Computed values

Task: estimate the PBE result for CrMoSb4 (space group P2) ((010) biaxial strain, ε = -3%).
Answer: largest spin moment on one atom 2.577 μB and mean in-plane stress, positive in tension -6.063 GPa

Q: What does LDA give for AlV2O4 (space group I41/amd)?
A: The largest spin moment on one atom is 2.134 μB.

Task: estimate the AM05 result for MnCaSSe (space group Cm) (under uniaxial strain of +0.8% in the [100] direction).
Answer: largest spin moment on one atom 4.246 μB

Q: What does PBEsol give for LiFePO4 (space group Pnma) (remark: not the ground state)?
A: The largest spin moment on one atom is 3.331 μB.
In experiments on LiFePO4 (Pnma), the ordered moment is 4.09 μB (olivine, orthorhombic, for Fe, quoted from earlier work).

Q: What does r2SCAN give for VBaGe3O9 (space group P-6c2)?
A: The largest spin moment on one atom is 0.980 μB.

Q: What does PBEsol give for a 2D sheet of WCrPb2Te6?
A: The largest spin moment on one atom is 2.603 μB.

Q: What does PBE give for InMo4Se8 (space group F-43m)?
A: The largest spin moment on one atom is 0.000 μB.

Task: estimate the PBE+U result for NiMnNa2F7 (space group Imma).
Answer: largest spin moment on one atom 3.820 μB

Q: What does HSEsol give for LiCoF4 (space group P21/c) (spins ferromagnetic)?
A: The largest spin moment on one atom is 3.309 μB.
When LiCoF4 (P21/c) is measured, the ordered moment is 3.62 μB (for Co, at 2 K, by neutron diffraction, on a powder).

Q: What does HSE03 give for CrBO3 (space group R-3c)?
A: The largest spin moment on one atom is 2.489 μB.

Q: What does PBE+U give for CoNaSiO4 (space group Pnma)?
A: The largest spin moment on one atom is 3.080 μB.

Task: estimate the r2SCAN result for ordered Cs0.5K0.5VF4 (space group P4/nmm).
Answer: largest spin moment on one atom 1.850 μB

Q: What does PBEsol give for Al4Ni15Ge (space group P4/mmm) ([110], [001] shear strain component = +1.5%)?
A: The largest spin moment on one atom is 0.002 μB, the energy relative to the unstrained cell is 3.269 meV/atom and the shear stress is 2.025 GPa.

Q: What does HSE06 give for VMnO4 (space group Pmn21) ([100], [001] shear strain component = +2.25%)?
A: The largest spin moment on one atom is 2.694 μB.

Task: estimate the PBE+U result for CoFeCdF6 (space group C2/c).
Answer: largest spin moment on one atom 3.780 μB

Task: estimate the PBE result for Sn2Ni3Y (space group P-62m).
Answer: largest spin moment on one atom 0.000 μB

Q: What does PBEsol give for TaFePb2O6 (space group Fm-3m) (under uniaxial strain of +3% in the [111] direction) (remark: not the ground state)?
A: The largest spin moment on one atom is 4.003 μB and the uniaxial stress, positive in tension is 6.028 GPa.
In the lab, unstrained TaFePb2O6 (alloy, R3m) shows an ordered moment of 3.08 μB (for Fe, 10 K, neutron powder diffraction).

Q: What does PBE+U give for AgV3Co2O8 (space group P-1)?
A: The largest spin moment on one atom is 2.690 μB.

Task: estimate the RPBE+U result for spinel Rh2CoO4.
Answer: largest spin moment on one atom 2.740 μB
When it is measured, the ordered moment is 3.11 μB (cubic spinel, for Co, 4 K, neutron powder diffraction).

Task: estimate the PBEsol result for HfWTi2O8 (space group Imm2).
Answer: largest spin moment on one atom 0.370 μB

Q: What does PBEsol give for NbTaMnO6 (space group P42nm) (in the MgTaNbO6 lattice)?
A: The largest spin moment on one atom is 4.252 μB.

Q: What does PBE+U give for α-FeF3 ((0001) biaxial strain, ε = +1.5%)?
A: The largest spin moment on one atom is 4.466 μB.
When unstrained FeF3 (rhombohedral, R-3c) is measured, the ordered moment is 4.45 μB (for Fe, neutron diffraction).

Task: estimate the PBE result for GaFe12Sc2Ge11 (space group P-6m2).
Answer: largest spin moment on one atom 1.840 μB

Task: estimate the r2SCAN result for Na6Fe5Ag2O10 (space group P1).
Answer: largest spin moment on one atom 3.640 μB

Q: What does PBE+U give for VNiO3F (space group P21/m)?
A: The largest spin moment on one atom is 1.790 μB.

Q: What does HSE06 give for a 2D sheet of PbTiPBr?
A: The largest spin moment on one atom is 0.963 μB.

Q: What does PBE+U give for Mn2SrNaF7 (space group Imma)?
A: The largest spin moment on one atom is 4.670 μB.

Task: estimate the HSE06 result for tetragonal RuSrO3 (space group I4/mcm).
Answer: largest spin moment on one atom 1.156 μB
Experimentally, RuSrO3 (Pnma) has an ordered moment of 1.4 μB (for Ru, neutron powder diffraction).

Q: What does PBE give for Co4Ba3Ge16 (space group I4/mmm)?
A: The largest spin moment on one atom is 0.000 μB.

Task: estimate the PBEsol result for ZnMnO3 (space group R32) ((0001) biaxial strain, ε = -1.5%).
Answer: largest spin moment on one atom 2.224 μB, energy relative to the unstrained cell 4.729 meV/atom and mean in-plane stress, positive in tension -5.348 GPa

Q: What does PBE+U give for VRb3F7 (space group P4/mbm)?
A: The largest spin moment on one atom is 0.980 μB.

Task: estimate the PBE result for AlMnO3 (space group P-1) ((001) biaxial strain, ε = +1.2%).
Answer: largest spin moment on one atom 3.548 μB, energy relative to the unstrained cell 2.856 meV/atom and mean in-plane stress, positive in tension 4.244 GPa